First-principles data

With HSE06 hybrid DFT, we obtain for trigonal B5AlP5As (space group P3m1) (uniaxial [11-20] strain of +3%, laterally clamped) (remark: doubtful) a theoretical energy gap of 0.32 eV.
With OFR2, we obtain for tetragonal Fe2Co5Ni2Si (space group P4/mmm) a formation enthalpy of 0.09 eV/atom.
Calculations on YVO4 (space group I41/amd) (+2% biaxial strain in the (100) plane) with DFT-LDA yield a theoretical minimum direct band gap of 2.857 eV. In the lab, unstrained YVO4 (I41/amd) shows a band gap of 3.7 eV (host lattice of activated phosphor).
Calculations on C30H12O4 (space group P-1) (at 6 GPa) with rVV10 yield a length of lattice vector a of 8.416 Å, a b-axis length of 9.022 Å, a lattice constant c of 11.15 Å, a crystallographic density Dx of 1.990 g/cm^3, an average nearest-neighbor distance of 1.217 Å and a distance from carbon to the closest atom in its first coordination shell of 1.077 Å. In the lab, C30H12O4 (P-1) shows a = 9.009, b = 9.437, c = 12.056 Å (single crystal, 298 K, synchrotron single-crystal X-ray diffraction, on the paper's own axes).
With MACE-MPA-0 (machine-learned potential), we obtain for tetragonal Au3In4Sn (space group P4mm) (remark: doubtful: it relaxed to a cell whose proportions differ from the given one's by over 8%) an average volume per atom of 23.2 Å³ per atom.
With r2SCAN meta-GGA, we obtain for monoclinic CrIrZn4 (space group C2/m) (remark: not the ground state) a compression modulus of 145 GPa.
Calculations on rhombohedral HfTeHI (space group R3m) with HSE06+D3 yield a theoretical energy gap of 2.03 eV.
With r2SCAN meta-GGA, we obtain for orthorhombic Nb3W2Mo3 (space group Immm) a formation enthalpy of -0.12 eV/atom.
Calculations on orthorhombic TaNbWMo (space group Cmmm) with TM (remark: doubtful: it includes the strain energy of another functional's geometry) yield an energy relative to the P4mm ordering of 0.720 meV/atom.
Calculations on trigonal CsCrSO6 (space group P312) (magnetic moments in a 120° spiral) with HSE06 hybrid DFT yield a theoretical energy gap of 2.23 eV.
Calculations on tetragonal PuIn3 (space group P4/mmm) ((001) biaxial strain, ε∥ = +2.4%, ε⊥ = 0) with DFT (PBEsol) (remark: not the ground state; doubtful) yield a strain energy of 11.94 meV/atom.
Calculations on Au3Sn (space group Fm-3m) with HSEsol yield a density of electronic states g(E) within roughly 0.2 eV on either side of the Fermi level of 0.210 states/eV per atom and a mean Fermi speed of 11.54 10⁵ m/s.
Calculations on hexagonal arsenic monosulfide (space group P63/mmc) with PBEsol+D3 (remark: doubtful: it includes the strain energy of another functional's geometry) yield a formation enthalpy of 0.13 eV/atom. In experiments on AsS (realgar, P21/c), the formation enthalpy is -30.9 kJ/mol, or -0.16 eV/atom (298.15 K).
With MACE-MPA-0 (machine-learned potential), we obtain for tetragonal Sc3PtAu2 (space group P4/mmm) a compression modulus of 99 GPa.
With HSE06 hybrid DFT, we obtain for rhombohedral Na2SrBe2F8 (space group R-3m) (shear strain of +1.2% between the [11-20] and [1-100] directions) a CBM effective mass of 0.56 m_0.
Calculations on carbon dioxide phase I (4 GPa) with rVV10 (remark: doubtful) yield a hole conductivity effective mass (directional harmonic mean) of 3.256 m_0.